Computed values

monoclinic Hf3Pd3Al2 (space group C2/m)
functional: r²SCAN
volume: 17.7 Å³ per atom

L10 TiIr
functional: r²SCAN
volume: 14.9 Å³ per atom
expt.: volume = 14.74 Å³/atom (diffraction)

rhombohedral As3Se4 (space group R-3m)
functional: r2SCAN+rVV10
volume: 22.7 Å³ per atom

cubic Ti3AuO (space group Pm-3m)
functional: r²SCAN
volume: 13.9 Å³ per atom

trigonal GaAl2P3 (space group P3m1)
functional: r²SCAN
volume: 20.5 Å³ per atom

monoclinic Ca2NiTeO6 (space group P2_1/c)
functional: r2SCAN+U
volume: 11.6 Å³ per atom

LaPb2Bi2 (space group Cmcm)
functional: r²SCAN
volume: 32.1 Å³ per atom

Pa15SnN16 (space group Im-3m)
functional: GGA-PBEsol
volume: 14.8 Å³ per atom

BaCa2Au4 (space group Immm)
functional: r2SCAN+rVV10
volume: 26.0 Å³ per atom

hexagonal Th2Mn12P7 (space group P-6)
functional: r²SCAN
volume: 14.6 Å³ per atom

Dy2Be2GeO7 (space group P-421m)
functional: r²SCAN
volume: 10.9 Å³ per atom
expt.: volume = 11.06 Å³/atom (diffraction)

orthorhombic Sc3CuO (space group Cmcm)
functional: r²SCAN
volume: 16.1 Å³ per atom

trigonal BiScTeO6 (space group P-31c)
functional: r2SCAN+rVV10
volume: 13.4 Å³ per atom

monoclinic RhGe7Te16 (space group C2)
functional: r2SCAN+rVV10
volume: 32.2 Å³ per atom

Rh2O3(II)-type indium oxide
functional: r²SCAN
volume: 12.3 Å³ per atom
expt.: In2O3 (R-3c): volume = 12.61 Å³/atom (diffraction)

Sc4TeS2 (space group Cmcm)
functional: GGA-PBEsol
volume: 19.7 Å³ per atom